Simulation summary

formula  symmetry  case  theory  remark  result  measured
pyrite-type osmium disulfide  -  -  r2SCAN  -  G 152 GPa; E 366 GPa  -
IrAuSn2 (10-10) surface  P-3m1, No. 164  -  learned potential, on a structure that it relaxed and DFT didn't  -  CO adsorption energy from a machine learning potential (structure relaxed with that potential, not DFT) -1.14 eV  -
TaOsIrZn  P42/mmc, No. 131  -  r2SCAN  -  volumetric mass density 17.62 g/cm^3; energy above the lowest-energy combination of other phases 6 meV per atom; cohesive energy of the solid 6.62 eV atom⁻¹; density of states at the Fermi energy 0.18 per eV per atom  -
Mn4MoN5  P63/mmc, No. 194  -  r2SCAN  -  bulk modulus K 214 GPa  -
Nb29N49 (010) surface  Cm, No. 8  -  PBEsol  -  specific surface energy 0.68 J/m²  -
K2PdSb2  Cmcm, No. 63  -  r2SCAN+rVV10  -  volumetric mass density 4.20 g/cm^3; energy above the lowest-energy combination of other phases 119 meV per atom; cohesive energy of the solid 2.82 eV atom⁻¹; density of states at the Fermi energy 0.42 per eV per atom  -
GdAlTi15Ge15O48  R3, No. 146  -  r2SCAN+U+rVV10  -  mean atomic volume 13.4 Å^3/atom  -
LiNiN  Pmc21, No. 26  compare: mixture  RPBE  -  electronic band gap from the Hammer–Hansen–Nørskov (RPBE) functional 0.00 eV  -
Cd2Sb2Se3S2 (0001) surface  R3m, No. 160  -  r2SCAN+rVV10  -  specific surface energy 0.20 J/m²  -
lithium hexafluorobismuthate  R-3, No. 148  -  HSE06+D3  -  ΔEf -2.24 eV atom⁻¹  -
HgTe  F-43m  (100) surface  r2SCAN+rVV10  -  specific surface energy 0.24 J/m²  -
sulfur trioxide  P212121, No. 19  -  r2SCAN  -  mean atomic volume 14.0 Å^3/atom  SO3 (Pna21): volume = 14.34 Å³/atom (diffraction)
Cu2Se  P-1  -  HSE06  -  calculated smallest valence-to-conduction band separation at the same k-point 0.67 eV  Cu2Se (fluorite, Fm-3m): band gap = 1.2 eV (300 K, direct, uncertain)
Ag8CdAl6TcF32  P-1, No. 2  -  r2SCAN  -  G 18 GPa; E 48 GPa  -
Ni9Au2O13  Cm  -  r2SCAN  -  volumetric mass density 7.44 g/cm^3; energy above the lowest-energy combination of other phases 70 meV per atom; cohesive energy of the solid 4.52 eV atom⁻¹; density of states at the Fermi energy 0.26 per eV per atom  -
RbGa3F8  P2/m, No. 10  -  HSE06  -  calculated bandgap 6.39 eV  -
AgRhP2O7  P21/c, No. 14  -  r2SCAN+D4  -  magnetic moment 0.00 μB per atom  -
MnFe3Ga (010) surface  P21/m, No. 11  -  r2SCAN  -  work function φ 4.63 eV  -
LuBi3O6  Cm  -  r2SCAN+U  -  ΔEf -1.97 eV atom⁻¹  -
ε-gallium selenide  -  -  the study of doping limits (r2SCAN+rVV10, against HSE06's band edges)  -  Fermi-level limit for hole doping, measured upward from the top of the valence band -0.85 eV  -
W12Po2Se11S11  Cm, No. 8  -  r2SCAN  -  ε_elec from r2SCAN 11.61  -
In5Ga2Al5TeS17  P1, No. 1  -  HSE06  -  calculated bandgap 2.92 eV  -
Al3BN4  Cm, No. 8  -  r2SCAN+rVV10  -  volumetric mass density 3.32 g/cm^3; energy above the lowest-energy combination of other phases 251 meV per atom; cohesive energy of the solid 5.95 eV atom⁻¹  -
ximengite (bismuth phosphate)  -  -  r2SCAN  -  ΔEf -2.08 eV atom⁻¹  BiPO4 (monoclinic, P21/c): formation enthalpy = -1173 kJ/mol
Ni6AuGe2  P-3m1, No. 164  -  r2SCAN  the magnetic order is undecided  magnetic moment 0.07 μB per atom  -
Zr2W3Si  P63/mmc  -  r2SCAN  -  magnetic moment 0.00 μB per atom  -
Fe5Pd  Cmmm, No. 65  -  r2SCAN  -  magnetic moment 2.43 μB per atom  -
AgCr2As2S4  P-3m1, No. 164  -  r2SCAN  the magnetic order is undecided  magnetic moment 0.62 μB per atom  -
rocksalt strontium telluride  Fm-3m, No. 225  -  HSE06  -  calculated bandgap 2.44 eV  smallest direct gap = 3.6 eV (optical spectroscopy)
Ta8C7  P-3m1, No. 164  rich: C  r2SCAN  -  E_surf for the lowest-energy termination of the most easily formed face in the C-rich limit 2.28 J/m²  -
La16CuNi7O32 (100) surface  P-1, No. 2  on: anion  r2SCAN+U  -  adsorption energy of atomic hydrogen on a surface anion -1.30 eV  -
Fe8Ga  I4/mmm, No. 139  -  r2SCAN  -  ΔEf -0.04 eV atom⁻¹  -